Formula  Symmetry  Method  Volume [A^3/atom]  measured
Sc6As5Te  P6_3/mmc, hexagonal  DFT-r2SCAN  21.3  -
Sr(SH)Br  P63mc  r²SCAN+rVV10  25.9  -
CaBe2N2  I4/mcm, tetragonal  r²SCAN+rVV10  10.4  volume 10.64 Å³/atom (diffraction)
Y4CI5  C2/m, monoclinic  optB86b-vdW  30.1  -
Mn2FeSn3  Cmmm, orthorhombic  DFT-r2SCAN  19.4  -
Cu2CdSiSe4  I-42m, tetragonal  r²SCAN+rVV10  22.1  -
Ca4Sb2O9  P-3c1  DFT-r2SCAN  13.6  -
RbScTe4  P4/nbm, tetragonal  r²SCANh  33.8  -
CaBeSn2P4  I-4, tetragonal  B3LYP  25.0  -
GdAgTe2  P-42_1m, tetragonal  r²SCAN+rVV10  29.8  -
Mg2TaN3  Cmc2_1, orthorhombic  DFT-HSE06  13.2  -
Li2SrGeTe4  I-42m, tetragonal  DFT-r2SCAN  30.8  -
HfAg3  P4/mmm  r²SCAN+D4  18.1  -
monoclinic LaNbO4  -  HSEsol  13.4  volume 13.95 Å³/atom (diffraction)
KHg2Cl5  P2_1/m, monoclinic  r²SCAN+rVV10  27.1  -
Cr3B2  P4/mbm, tetragonal  DFT-r2SCAN  8.9  -
La7Rh5  C2/m, monoclinic  DFT-r2SCAN  27.7  -
LiLuTe2  P3m1, trigonal  DFT-r2SCAN  30.4  -
CuNi2TeO6  P1, triclinic  r²SCAN+U  10.5  -
Ag2In2SeS3  C2  rev-vdW-DF2  25.5  -
double perovskite Ba2YSbO6  -  DFT-HSE06  14.9  -
spinel MgRh2O4  Fd-3m, cubic  DFT-HSE06  11.0  volume 11.08 Å³/atom (diffraction)
Ag3TeSe4  Cmmm  r²SCAN+rVV10  21.8  -
Tb4C2N  C2/m  DFT-r2SCAN  18.8  -
SiSe  Cmc2_1, orthorhombic  r²SCANh  25.6  -
AlB2-type MgB2  P6/mmm  DFT-r2SCAN  9.5  volume 9.68 Å³/atom (diffraction)
Tl2CuAsO4  P21  DFT-r2SCAN  17.3  -
Sc3ZrO  C2/m  DFT-r2SCAN  18.9  -
NdB6  Pm-3m, cubic  DFT-r2SCAN  10.1  volume 10.05 Å³/atom (diffraction)
MnCoB3  Cmcm, orthorhombic  DFT-r2SCAN  7.7  -
hexagonal Li3Sb  -  DFT-r2SCAN  19.7  volume 19.88 Å³/atom (diffraction)
CuAlTe2  I-42d, tetragonal  B3LYP  29.0  -